DFT results

Q: What does diffusion Monte Carlo on cohesion (with LDA's fixed nodes) give for ordered BSe0.5S0.5 (R3m, no. 160)?
A: The DMC atomization energy per atom is 4.71 eV per atom.

Task: estimate the r2SCAN+U+rVV10 result for MnPoBr6 (C2, no. 5) (remark: the magnetic order is undecided).
Answer: net spin moment 0.00 μB per atom

Task: estimate the GGA-PBE result for LiNiB (P6222).
Answer: net spin moment 0.00 μB per atom

Task: estimate the r2SCAN meta-GGA result for hexagonal close-packed yttrium (nonmagnetic calculation).
Answer: volume per atom 33.5 A^3/atom
Measurements on Y (P63/mmc) find a volume of 33.79 Å³/atom (diffraction).

Q: What does r2SCAN meta-GGA give for layered lithium iron(III) oxide?
A: The volume per atom is 9.1 A^3/atom.

Q: What does r2SCAN+U give for orthorhombic perovskite CeLuO3?
A: The formation energy is -3.86 eV per atom.

Task: estimate the r2SCAN meta-GGA result for SrCoSi (P4/nmm, no. 129).
Answer: volume per atom 22.9 A^3/atom

Q: What does r2SCAN meta-GGA give for fergusonite lutetium niobate?
A: The theoretical energy gap is 4.09 eV.

Q: What does HSE06 hybrid DFT give for ordered Cs0.5K0.5ClO4 (I-4m2, no. 119)?
A: The theoretical smallest direct band-gap energy E_g,dir is 7.48 eV, the theoretical density is 2.87 g/cm^3 and the energy above the convex hull of competing phases is 82 meV per atom.

Q: What does GGA-PBE give for LiBC (P63/mmc)?
A: The elastic shear modulus is 130 GPa and the E is 304 GPa.

Task: estimate the r2SCAN+D4 result for TiIF3 (Cmcm, no. 63).
Answer: volume per atom 22.0 A^3/atom

Task: estimate the r2SCAN meta-GGA result for BeZn2As2 (P-4m2, no. 115).
Answer: volume per atom 17.6 A^3/atom

Task: estimate the r2SCAN+U+rVV10 result for Na3MoCl6 (P-31c).
Answer: theoretical density 2.57 g/cm^3 and energy above the convex hull of competing phases -2 meV per atom

Task: estimate the r2SCAN meta-GGA result for SiO2 (silicon dioxide) (P-4m2, no. 115).
Answer: formation energy -2.98 eV per atom
When SiO2 (alpha, P3121) is measured, the formation enthalpy is -910.94 kJ/mol (298 K).

Q: What does r2SCAN meta-GGA give for Ni2BeAl (P4/mmm, no. 123)?
A: The formation energy is -0.52 eV per atom.

Q: What does GGA-PBE give for Mn2RhPt2 (I4mm)?
A: The volume per atom is 14.3 A^3/atom.

Q: What does r2SCAN meta-GGA give for BaHfWO6 (P312, no. 149)?
A: The formation energy is -3.10 eV per atom.

Q: What does GGA-PBE give for Pd7Ga2 (C2/m)?
A: The net spin moment is 0.00 μB per atom.

Task: estimate the HSE06 hybrid DFT result for Ba2LaTaO6 (R-3, no. 148).
Answer: theoretical smallest direct band-gap energy E_g,dir 5.28 eV

Task: estimate the r2SCAN meta-GGA result for CsScCl3 (P63/mmc, no. 194).
Answer: volume per atom 29.2 A^3/atom
When it is measured, the volume is 28.28 Å³/atom (diffraction).

Task: estimate the r2SCAN meta-GGA result for Sr3MoO6 (R-3, no. 148).
Answer: theoretical density 4.74 g/cm^3, energy above the convex hull of competing phases 27 meV per atom and cohesive energy 5.65 eV per atom

Task: estimate the GGA-PBEsol result for TiOF2 (P3121).
Answer: theoretical density 3.06 g/cm^3
When TiOF2 (cubic, Pm-3m) is measured, the density is 3.09 g/cm³ (X-ray diffraction).

Task: estimate the r2SCAN meta-GGA result for L12 Pt3Ga.
Answer: bulk modulus B_0 240 GPa

Task: estimate the r2SCAN+U+rVV10 result for Rb2LiFeCl6 (P4/mbm, no. 127).
Answer: site magnetic moment (max.) 3.97 μB, saturation magnetization 0.00 T and ferromagnetic stabilization energy relative to the lowest competing magnetic order -118 meV per magnetic atom